Within GW (G₀W₀@PBEsol), SnSSe (P-3m1) (-2.4% biaxial strain in the (0001) plane, other dimensions held) is found to have a computed band gap of 1.14 eV. Experimentally, SnSSe (alloy, P-3m1) has a band gap of 1.59 eV (nanostructure, diffuse reflectance). AsF$_5$ (I4/m, tetragonal) (at 1 GPa) was studied in PBE+D3(BJ), where its computed band gap equals 3.67 eV. AlGa$_5$P$_6$ (P3m1, trigonal) was studied in HSE06@PBE, where its computed band gap equals 2.23 eV. Zn$_2$Cd$_2$S$_3$Te (P3m1, trigonal) was studied in DFT-HSE06, where its computed band gap equals 0.42 eV. Within PBE0, GeSi5C6 (P3m1) is found to have a computed band gap of 3.37 eV. CdB2I8 (P-3m1) (on the lattice of MgB2I8) was studied in PBE+D3(BJ), where its computed band gap equals 0.56 eV. Al$_4$Bi$_2$O$_9$ (Pbam, orthorhombic) (+4.5% shear strain between [001] and [010]) was studied in HSE06@PBE, where its computed band gap equals 3.99 eV. Within DFT-HSE06, BN (F$\bar{4}$3m, cubic) is found to have a computed band gap of 5.94 eV. Experiment gives BN (F-43m) a band gap of 6.1 eV (zinc blende, indirect). Bi2Sr2CaCu2O8 (I4/mmm) (at 4.5 GPa) was studied in AM05, where its computed band gap equals 0.00 eV. Nb$_5$N$_6$ (P6$_3$/mcm, hexagonal) (+3% biaxial strain in the (11-20) plane) was studied in DFT-PBE, where its computed band gap equals 0.00 eV. Within DFT (LDA), NiS (F$\bar{4}$3m, cubic) is found to have a computed band gap of 0.00 eV. As measured, NiS (hexagonal NiAs-type, low-temperature phase, P63/mmc) has a band gap of 0.15 eV (single crystal, optical reflectivity). Within DFT-PBEsol, SnSi5C2Ge4 (Cm) is found to have a computed band gap of 0.00 eV.